| Compound | Space group | Case | Method | Remark | Result | measured |
|---|---|---|---|---|---|---|
| Zr2PtSe2S4 | - | two-dimensional (2D) nanosheet | DFT-PBE | - | ionisation energy 6.04 eV | - |
| Cu2Mn2AsSb | P4mm | - | DFT (LDA) | not the ground state | electronic DOS in a window of about ±0.4 eV centered on the Fermi energy 0.658 states/eV per atom; spin polarization P close to the Fermi level -36.61 %; largest atomic spin magnetic moment 3.459 μB | - |
| Bi2SSe2 | R-3m | sheet, 2 layers | PBE+D3(BJ) | - | cleaving energy 0.40 J/m² | - |
| TiSi | Cmmm | (100) surface, 7.3 Å film | DFT-r2SCAN | doubtful: it includes the strain energy of another functional's geometry | surface energy σ 1.67 J/m² | - |
| hexagonal ordered W0.75Mo0.25N | P-6m2, no. 187 | F_N (next to 6 W), 1-in-12 replacement | DFT-r2SCAN | - | substitutional energy 0.91 eV | - |
| rhombohedral V2CoNiSi2 (vanadium cobalt nickel silicide) | R3m, no. 160 | neutral antisite vanadium on the silicon sublattice (next to 1 Co and 3 Ni), relative to the pure elements, supercell of 24 atoms | DFT-PBEsol | - | energy of formation 2.56 eV | - |
| cubic Ba2ZrRuO6 (barium zirconium ruthenium oxide) | Fm-3m, no. 225 | - | MACE-MPA-0 (machine-learned potential) | - | Hill-averaged shear modulus GH 81.26 GPa; Young's modulus E in the Hill approximation 208.8 GPa; frequency of the highest optical mode at Γ in the computed cell 728.0 1/cm; νH 0.285; polycrystalline longitudinal sound velocity 6.429 km/s; transverse sound velocity vt of the polycrystalline aggregate 3.525 km/s | - |
| antimonselite (Sb2Se3) | - | two-dimensional (2D) nanosheet, 2 layers thick | rev-vdW-DF2 | - | average nearest-neighbour interatomic distance 2.687 angstrom; vertical height h between the lowest and highest atoms 11.35 angstrom; average layer-to-layer distance 6.057 angstrom | - |
| cubic Li4Ga4SiGe3 | P-43m, no. 215 | - | PET-OMat-S (machine-learned potential) | - | formation energy -0.21 eV atom⁻¹ | - |
| CaMgSi (calcium magnesium silicide) | - | (010) thin film, thickness ~9 Å, Na replacing the outermost Mg atoms | DFT-PBE | - | electron work function 2.97 eV | - |
| hcp Cu(0001) surface | - | t_film = 4.1 Å | WC | - | electronic DOS in a window of about ±0.2 eV centered on the Fermi energy 0.340 states/eV per atom | - |
| wurtzite AlN | P63mc | neutral H interstitial, 36-atom cell, N-rich | RPBE | doubtful: it includes the strain energy of another functional's geometry | energy of formation 2.88 eV | - |
| monoclinic NaO3Cl | P21/m, no. 11 | - | DFT-PBEsol | - | length of lattice vector a 4.174 angstrom; lattice constant b 5.366 angstrom; lattice constant c 6.463 angstrom; mass density 2.538 g/cm3; average nearest-neighbour interatomic distance 1.689 angstrom; ∠(a, c) of the conventional cell 105.9 ° | NaO3Cl (cubic, P213): density = 2.49 g/cm³ (single crystal, 298 K) |
| double perovskite Cs2AgInF6(1 1 0) surface | Fm-3m, no. 225 | t_film = 6.4 Å | DFT-PBEsol | - | average nearest-neighbour interatomic distance 2.271 angstrom; extent of the slab's atomic coordinates along the surface normal 5.587 angstrom; smallest interatomic separation 2.013 angstrom | - |
| C15 CaPt2 | Fd-3m, no. 227 | Au_Pt, 25% Au doping | DFT-PBEsol | - | electronic DOS in a window of about ±0.4 eV centered on the Fermi energy 0.501 states/eV per atom | - |
| orthorhombic Pb3ZrTi2O9 (lead zirconium titanium oxide) | Pmm2, no. 25 | Cu_Pb (site 2 of 2), 1-in-6 replacement | DFT (LDA) | doubtful: it includes the strain energy of another functional's geometry | substitutional energy 2.33 eV | - |
| ordered Sb2S1.5Te1.5 | - | two-dimensional (2D) nanosheet | DFT-PBE | - | length of lattice vector a 4.108 angstrom; lattice constant b 7.220 angstrom; vertical height h between the lowest and highest atoms 7.444 angstrom | - |
| Nb2MoCN2 | P-6m2 | (11-20) surface, 7.4 Å film | DFT-PBE | - | average nearest-neighbour interatomic distance 2.119 angstrom; extent of the slab's atomic coordinates along the surface normal 5.830 angstrom; smallest interatomic separation 1.997 angstrom | - |
| ordered Hg0.4Zn0.6S | - | (11-20) thin film, ~8 Å thick, indexed on the ordered crystal's axes, outermost S replaced by Te | DFT-PBEsol | - | ionisation energy 5.53 eV | - |
| cubic Ca3SnTe4 (calcium tin telluride) | Pm-3m, no. 221 | - | PET-MAD-S 1.6 (machine-learned potential) | - | volume 32.4 Å3/atom | - |
| monoclinic As3SbSe2Te4 | Pm, no. 6 | S_Se (6-fold site), 1-in-8 replacement | DFT-PBEsol | doubtful | length of lattice vector a 6.879 angstrom; lattice constant b 4.019 angstrom; lattice constant c 9.761 angstrom; average distance from the dopant site to its 6 nearest neighbors 3.058 angstrom; relative change in volume per atom -0.120 % | - |
| PtGe | - | (010) film, about 7 Å thick, with Pd for the outermost Pt | DFT-PBE | - | electronic DOS in a window of about ±0.2 eV centered on the Fermi energy 0.409 states/eV per atom | - |
| rhombohedral In2Ga2As3Sb | R3m, no. 160 | - | DFT-PBEsol | - | length of lattice vector a 4.238 angstrom; lattice constant c 41.55 angstrom; mass density 5.516 g/cm3; average nearest-neighbour interatomic distance 2.535 angstrom; smallest interatomic separation 2.453 angstrom | - |
| trigonal ordered SnS1.5Se0.5 | P3m1, no. 156 | neutral V_S (site 2 of 6), relative to the pure elements, supercell of 36 atoms | revTPSS | doubtful: it includes the strain energy of another functional's geometry | energy of formation 1.35 eV | - |
| bcc In | - | - | r2SCAN+rVV10 | - | electronic DOS in a window of about ±0.2 eV centered on the Fermi energy 0.450 states/eV per atom; Fermi velocity averaged over the Fermi surface 15.82 10⁵ m/s | - |
| trigonal MgCu3S2Se2 | P3m1, no. 156 | Ga_Mg, 1-in-4 replacement | r2SCAN+SOC | doubtful: it includes the strain energy of another functional's geometry | substitutional energy 0.51 eV | - |
| trigonal BaCd2P2 (barium cadmium phosphide) | P-3m1, no. 164 | - | DFT-r2SCAN | - | length of lattice vector a 4.423 angstrom; lattice constant c 7.599 angstrom | a = 4.402 Å (powder, Guinier X-ray diffraction) |
| zinc-blende GaP | F-43m, no. 216 | Se_P, 6.25% Se doping | DFT-PBE | - | length of lattice vector a 5.537 angstrom; average distance from the dopant site to its 4 nearest neighbors 2.564 angstrom; relative change in volume per atom 1.840 % | - |
| tetragonal intermetallic NiCu5(1 1 0) surface | P4/mmm, no. 123 | t_film = 5.3 Å | EAM (force field) | - | surface energy σ 2.21 J/m² | - |
| monoclinic MoReS4 (molybdenum rhenium sulfide) | Cm, no. 8 | two-dimensional (2D) nanosheet, 1-layer-thick film | PBE+D3(BJ) | - | electron work function 4.49 eV | - |
| tetragonal intermetallic HfAl | P4/mmm, no. 123 | - | LAK | - | electronic DOS in a window of about ±0.4 eV centered on the Fermi energy 0.627 states/eV per atom | - |
| monoclinic ZnSnSe2 (zinc tin selenide) | Pm, no. 6 | Au_Sn, 1-in-8 replacement | DFT-PBEsol | - | average distance from the dopant site to its 8 nearest neighbors 3.187 angstrom; relative change in volume per atom -1.210 % | - |